Computed values

| crystal | symmetry | system | experimental value | method | remark | result |
|---|---|---|---|---|---|---|
| rhombohedral Co3Zn4 | R-3m, #166 | - | - | AM05 | - | spin polarization ratio near the Fermi energy -59.38 %; largest atomic spin magnetic moment 1.672 μB |
| Mg3WO6 | R3 | - | - | MACE-MPA-0 (machine-learned potential) | - | lowest zone-centre optic mode frequency (negative when imaginary) 178.4 cm-1 |
| orthorhombic Y4S3O4 | Amm2, #38 | - | - | SevenNet-l3i5 (machine-learned potential) | - | lowest zone-centre optic mode frequency (negative when imaginary) 71.31 cm-1 |
| rock-salt InAs | Fm-3m | - | InAs (F-43m): shear modulus 29.5 GPa (isotropic average of measured elastic constants), Young's modulus 74 GPa | r2SCAN | - | mean density of states in a window of roughly ±0.2 eV centred on E_F 0.543 states/eV per atom; average Fermi velocity 7.956 10⁵ m/s; G_Hill 32.98 GPa; aggregate Young's modulus Y (VRH) 85.88 GPa; C12 33.87 GPa; C44 22.27 GPa |
| alpha-Sn2P2O7 | P21/c | - | - | CAM-B3LYP | - | theoretical direct gap E_g,dir 7.699 eV |
| monoclinic LiAgPbSe2 | P2/c, #13 | - | - | r2SCAN | - | volume per atom 25 Å³ per atom |
| rhombohedral K2O | R-3m, #166 | - | - | MACE-MPA-0+D3(BJ) (machine-learned potential) | - | compression modulus 23 GPa |
| LuFeNO | P4/mmm | - | - | HSEsol | - | G_Hill 98.10 GPa; aggregate Young's modulus Y (VRH) 250.0 GPa; C11 295.7 GPa; C12 88.51 GPa; C13 113.5 GPa; C33 493.8 GPa |
| trigonal MgCd3SeTe3 | P3m1, #156 | - | - | LDA (VWN) | - | electron effective mass m* 0.07 m_0 |
| orthorhombic Ti4CN3 | Cmmm, #65 | - | - | GFN1-xTB (tight binding) | - | volume per atom 9 Å³ per atom |
| monoclinic Nb2WMo6 | C2/m, #12 | - | - | SevenNet-l3i5 (machine-learned potential) | without LO-TO splitting | ω_max(Γ) 229 cm-1 |
| rhombohedral Mg2Cd3Se3Te2 | R3m, #160 | -1.5% (10-10) biaxial strain | - | PBEsol | doubtful: the gap is so narrow that the bands may be inverted | electron effective mass m* 0.08 m_0 |
| CdGd3O | R-3m | - | - | PBEsol | - | mean density of states in a window of roughly ±0.4 eV centred on E_F 1.147 states/eV per atom; G_Hill 47.78 GPa; aggregate Young's modulus Y (VRH) 119.5 GPa; C11 141.4 GPa; C12 48.12 GPa; C13 50.61 GPa |
| cubic perovskite BaMoO3 | Pm-3m | - | formation enthalpy -1234 kJ/mol | rMS-RPBEl | - | formation enthalpy -2.2 eV per atom |
| hexagonal MnCrP2 | P63/mmc, #194 | - | - | PBEsol | - | mean density of states in a window of roughly ±0.2 eV centred on E_F 0.635 states/eV per atom; spin polarization ratio near the Fermi energy -5.97 %; G_Hill 117.1 GPa; aggregate Young's modulus Y (VRH) 289.2 GPa; C11 257.2 GPa; C12 98.05 GPa |
| trigonal Ga4B2P5Sb | P3m1, #156 | - | - | PBEsol | - | formation enthalpy -0.1 eV per atom |
| hexagonal NbC | P-6m2, #187 | +0.8% axial strain in the [0001] direction | - | PBEsol | - | mean density of states in a window of roughly ±0.2 eV centred on E_F 0.811 states/eV per atom; average Fermi velocity 3.703 10⁵ m/s; strain energy per atom 1.447 meV atom⁻¹; axial stress under uniaxial loading (tensile positive) 5.200 GPa |
| tetragonal BiOBr | P4/nmm | -4.5% biaxial strain in the (001) plane | unstrained BiOBr (matlockite, P4/nmm): band gap 2.7 eV (indirect, approximate value) | MN15 | - | theoretical VBM–CBM gap 5.2 eV |
| Al3P2As | C2/m | C2/m order | - | rVV10 | - | mean density of states in a window of roughly ±0.4 eV centred on E_F 0.338 states/eV per atom |
| tetragonal Ba4Zr3O10 | I4/mmm, #139 | - | - | r2SCAN | - | calculated density 6.100 g/cm3; mean nearest-neighbour (NN) spacing 2.264 angstrom; a 4.206 angstrom; lattice parameter c 30.26 angstrom; ⟨d⟩ from the Zr site to its 6 NNs 2.105 angstrom |
| monoclinic Cs2RbKCd4Sb4 | C2/m, #12 | at p = 4 GPa | - | HSE06 | - | theoretical direct gap E_g,dir 1.123 eV |
| Be2CdZn2Se5 | I-4m2 | - | - | PET-OMat-S (machine-learned potential) | without LO-TO splitting | ω_max(Γ) 520 cm-1 |
| orthorhombic CClN | Pmmn, #59 | - | highest zone-centre phonon 2210 cm⁻¹ (polycrystal, 78 K, Raman) | rVV10 | without LO-TO splitting | ω_max(Γ) 2218 cm-1 |
| NaCu2InTiSe4 | P-42m | - | - | AK13 | - | electron effective mass m* 1.87 m_0 |